| crystal | space group | theory | mean atomic volume [Å^3/atom] | lab value |
|---|---|---|---|---|
| Li2TeS3 | P21/c | MACE-MPA-0+D3(BJ) (machine-learned potential) | 18.8 | - |
| potassium metathioborate | R-3c | PET-OMat-S+D3(BJ) (machine-learned potential) | 24.1 | volume 24.41 Å³/atom (diffraction) |
| Sn6Te3Se2 | C2/m | PET-OMAD-S (machine-learned potential) | 28.5 | - |
| LuClBr2 | C2/m | PET-MAD-S 1.6+D3(BJ) (machine-learned potential) | 32.1 | - |
| La6ZnBi2 | P-62m | PET-OMat-S (machine-learned potential) | 33.6 | - |
| Ba4Zn2In | R-3m | r2SCAN+SOC | 40.3 | - |
| Cu2HgSiS2Te2 | P1 | PET-OMat-S (machine-learned potential) | 23.9 | - |
| Mg2RuH6 | Fm-3m | PET-MAD-S 1.6 (machine-learned potential) | 8.0 | - |
| BaAgPb6 | P4/mmm | PET-OMAD-S (machine-learned potential) | 32.5 | - |
| Sc2LiAlGa | Pmc21 | r2SCAN+rVV10 | 19.6 | - |
| MnZn6Ga6 | C2/m | r²SCAN | 15.8 | - |
| NbRu5Si4 | P4/mmm | PET-OMAD-S (machine-learned potential) | 12.9 | - |
| InGa2BP4 | Pm | r²SCAN | 19.0 | - |
| Ag2SiSTe2 | Cmc21 | GGA-PBEsol | 25.9 | - |
| AuGaTe2 | I-42d | r²SCAN | 30.0 | - |
| Pt4Ag | C2/m | PET-OMat-S (machine-learned potential) | 15.9 | - |